Simulation summary

LiCa5V3O9 in Cm was studied in HSE06 hybrid DFT, where its average volume per atom equals 11.8 A^3/atom.
Sc2ZrCd2B4 in #164 was studied in r2SCAN meta-GGA, where its average volume per atom equals 14.1 A^3/atom.
Within r2SCAN meta-GGA, RbAg2VSe3S in #1 is found to have an average volume per atom of 30.6 A^3/atom.
La4YAu2Bi in #12 was studied in r2SCAN+rVV10, where its average volume per atom equals 30.1 A^3/atom.
Within r2SCAN+rVV10, RbAlSe2 in #15 is found to have an average volume per atom of 30.8 A^3/atom.
Zr24O7N20 in #162 was studied in r2SCAN meta-GGA, where its average volume per atom equals 12.1 A^3/atom.
Within r2SCAN meta-GGA, Ba5O4 in #87 is found to have an average volume per atom of 24.3 A^3/atom.
Within r2SCAN+rVV10, ordered Hg0.75Cd0.25S in #121 is found to have an average volume per atom of 25.4 A^3/atom.
Within r2SCAN meta-GGA, HfWC in #156 is found to have an average volume per atom of 14.0 A^3/atom.
Within r2SCAN meta-GGA, Co3PtC in #221 is found to have an average volume per atom of 11.0 A^3/atom.
AgScZr2Te6 in #149 was studied in r2SCAN meta-GGA, where its average volume per atom equals 30.5 A^3/atom.
Within HSE06 hybrid DFT, BaNH (barium imide) in #52 is found to have an average volume per atom of 16.9 A^3/atom.
IrSbP in #198 was studied in r2SCAN+rVV10, where its average volume per atom equals 18.4 A^3/atom.
B15C24N13 in #174 was studied in r2SCAN meta-GGA, where its average volume per atom equals 9.4 A^3/atom.
Cd2O(O2) in P21/c was studied in r2SCAN meta-GGA, where its average volume per atom equals 13.3 A^3/atom.
Within r2SCAN meta-GGA, Ti3Ta3C5 in #8 is found to have an average volume per atom of 11.6 A^3/atom.
Cu4ScIn3Si4S16 in #81 was studied in r2SCAN meta-GGA, where its average volume per atom equals 21.9 A^3/atom.
Within r2SCAN+rVV10, Pd3Pb3Bi4 in #148 (NM calculation) is found to have an average volume per atom of 26.5 A^3/atom.
Experimentally, CrB2 (P6/mmm) has a volume of 7.82 Å³/atom (diffraction). Within r2SCAN meta-GGA, CrB2 (chromium diboride) in #59 is found to have an average volume per atom of 8.1 A^3/atom.
Within revTPSS, Pt4CdGa4Si3 in #160 is found to have an average volume per atom of 17.3 A^3/atom.
Ag3PbZn2O6 in #12 was studied in r2SCAN meta-GGA, where its average volume per atom equals 13.5 A^3/atom.
Within HSE06 hybrid DFT, Mg3ZnO4 in R-3m is found to have an average volume per atom of 9.4 A^3/atom.
Mg2Ir5AlB2 in P4/mbm was studied in r2SCAN meta-GGA, where its average volume per atom equals 12.8 A^3/atom.
Within r2SCAN+rVV10, EuMg3(BF4)8 in P-1 is found to have an average volume per atom of 11.5 A^3/atom.
Within r2SCAN meta-GGA, ThHf24Si7O64 in #111 is found to have an average volume per atom of 10.7 A^3/atom.
Within r2SCAN+rVV10, Cu3Be2Ga3Te8 in #81 is found to have an average volume per atom of 25.8 A^3/atom.
K3TlSe2 in #122 was studied in HSE06 hybrid DFT, where its average volume per atom equals 37.7 A^3/atom.
Within r2SCAN+rVV10, BaBi2S4 in #166 is found to have an average volume per atom of 27.8 A^3/atom.
LiTa3O3 in #221 was studied in r2SCAN meta-GGA, where its average volume per atom equals 11.2 A^3/atom.
Experimentally, SrGeO3 (C2/c) has a volume of 15.91 Å³/atom (293 K, diffraction). SrGeO3 (strontium germanate) in #2 was studied in r2SCAN meta-GGA, where its average volume per atom equals 16.2 A^3/atom.
Within r2SCAN+rVV10, Zr3Te4 in #164 is found to have an average volume per atom of 26.5 A^3/atom.
When NbSn2 (Fddd) is measured, the volume is 22.19 Å³/atom (diffraction). NbSn2 in Fddd was studied in r2SCAN meta-GGA, where its average volume per atom equals 22.5 A^3/atom.